Computed values

- NbPt3Al2 (space group P4/mmm), (101) surface, 10.9 Å film: HSEsol+SOC density of states within about 0.2 eV of the Fermi energy 0.346 states/eV per atom
- CuInTe2 (space group I-42d), Ta substituting for In, 1 in 8: DD-PBE0 calculated maximum bandgap in the neighbourhood of the Fermi energy 0.236 eV, calculated gap between the highest occupied and lowest unoccupied levels 0.236 eV, total magnetization of the cell 2 Bohr magnetons, largest atomic spin magnetic moment 1.201 Bohr magnetons; vs experiment: undoped CuInTe2 (I-42d): band gap 1.0 eV
- In4P3Sb (11-20) (space group #160), 4.3 Å thick: HSE06 electron affinity χ 3.35 eV
- BaP2O4H4 (space group #68), N substitutional on O, site fraction 1/16: r²SCAN+D3(BJ) cell parameter a 6.249 Å, unit-cell edge length b 15.04 Å, lattice parameter c 6.159 Å, mean distance between the dopant and the closest atom 1.604 Å, ΔV_atom/V_atom -0.003 %
- TiTa2Ru4Al (11-20) (space group #166), 6.5 Å thick: r²SCAN+SOC WF 4.70 eV
- Pt3S3TeSe2 (space group #8): rVV10 B_0 49 GPa
- LaCuIn2 (110) (space group #63), 8.3 Å thick: HSE06 WF 4.04 eV
- Al2SnTe (space group #122), neutral Al-on-Te antisite defect, simulation box of 32 atoms: PBEsol (remark: doubtful) total magnetization of the cell 0.028 Bohr magnetons, largest atomic spin magnetic moment 0.001 Bohr magnetons
- TlFeSe2 (100) (space group #12), 15.4 Å thick: PBEsol (remark: not the ground state; doubtful) surface energy per unit area 0.23 J m-2
- Ga6SbAs5 (space group P31m), (10-10) surface, 6.1 Å film: r2SCAN ⟨d_NN⟩ 2.445 Å, film thickness t from the outermost nuclear positions 4.483 Å, shortest interatomic distance d_min 2.398 Å
- InGaS2 (space group #11): rVV10 calculated bandgap 0.99 eV
- HfS (110) (space group #109), 11.9 Å thick: r2SCAN E_vac − E_VBM 2.84 eV
- YGeBi (space group #63): PBEsol density of states within about 0.2 eV of the Fermi energy 0.391 states/eV per atom, Voigt–Reuss–Hill shear modulus 39.87 GPa, E_VRH 100.3 GPa, Poisson's ratio (Voigt–Reuss–Hill average) 0.259, isotropic aggregate V_P 3.839 km/s, polycrystalline shear wave velocity 2.191 km/s
- rhombohedral BaBiO3 (space group #148), Mn substitutional on Bi (site 2 of 2), site fraction 1/6: r2SCAN cell parameter a 6.059 Å, lattice parameter c 14.82 Å, average distance from the dopant site to its 6 nearest neighbors 1.954 Å, ΔV_atom/V_atom -5.276 %
- PbAtI (space group Cm): r2SCAN m_h* (harmonic average over directions) 0.702 m0
- SrTiP2O8 (space group C2/c), Si substituting for P, 1 in 8: r2SCAN (remark: doubtful: the cell isn't fully relaxed) energy of substitution 1.49 eV
- MnFe3B4 (space group #25), Cu substitutional on Fe (site 3 of 3), site fraction 1/12: PBEsol density of states within about 0.4 eV of the Fermi energy 0.715 states/eV per atom, spin polarization around the Fermi energy -35.28 %, total magnetization of the cell 18.03 Bohr magnetons, largest atomic spin magnetic moment 1.429 Bohr magnetons
- Co4Ni3Ag (space group #10), neutral Ni vacancy (next to 8 Co and 4 Ni), 32-atom simulation cell, with respect to the elemental phases: r2SCAN defect formation energy 1.90 eV
- TaWCN (space group #187): r2SCAN V/N 10.7 Å³/atom
- Au4Cu2Zn3 (space group C2/m), (010) surface, 5.7 Å film: r2SCAN WF 4.60 eV
- In7GaSe5S3, Ge substitutional on In (site 1 of 7) in a sheet, site fraction 1/14: HSE06 calculated maximum bandgap in the neighbourhood of the Fermi energy 1.667 eV, calculated gap between the highest occupied and lowest unoccupied levels 0.000 eV
- ZrAg4 (space group #87): PBEsol E_form -0.08 eV/atom
- beta-RbCuC2 (110), 12.6 Å thick: HSE06 calculated bandgap 3.11 eV
- Ti4Ga5Sn (110) (space group #83), 9.0 Å thick: HSE06 density of states within about 0.2 eV of the Fermi energy 0.397 states/eV per atom
- GeSe (space group #166), 2D form, 4-layer stack: TPSS m_h* (harmonic average over directions) 0.401 m0
- Hf2Co3Ge, film with its surfaces parallel to the (10-10) planes, film thickness ~9 Å, plane indexed on the ordered lattice: HISS calculated bandgap 0.00 eV
- BaLaNi2As2 (space group P-3m1), Pb substituting for As, 1 in 8: r2SCAN energy of substitution 2.21 eV
- Pt2Ni (001) (space group #139), 16.5 Å thick: PBEsol (remark: doubtful) magnetocrystalline anisotropy energy (positive for an easy axis) 0.102 meV/atom, MCA energy per film area (positive: easy axis, negative: easy plane) 1.988 mJ/m²
- HfTiFeIr (space group F-43m), neutral Hf vacancy, 32-atom cell, from the pure elements: r2SCAN (remark: doubtful) defect formation energy 3.73 eV
- Sc2ZrCo3 (space group #123), Ta substitutional on Sc, site fraction 1/8: r²SCAN-L (remark: doubtful) total magnetization of the cell 7.157 Bohr magnetons
- LaRuCo2 (space group R3m), Ca substituting for La, 1 in 8: r2SCAN (remark: doubtful: it includes the strain energy of another functional's geometry) energy of substitution 0.64 eV
- Ti5TaN6 (space group #12), neutral He interstitial, simulation box of 36 atoms: r2SCAN density of states within about 0.4 eV of the Fermi energy 0.411 states/eV per atom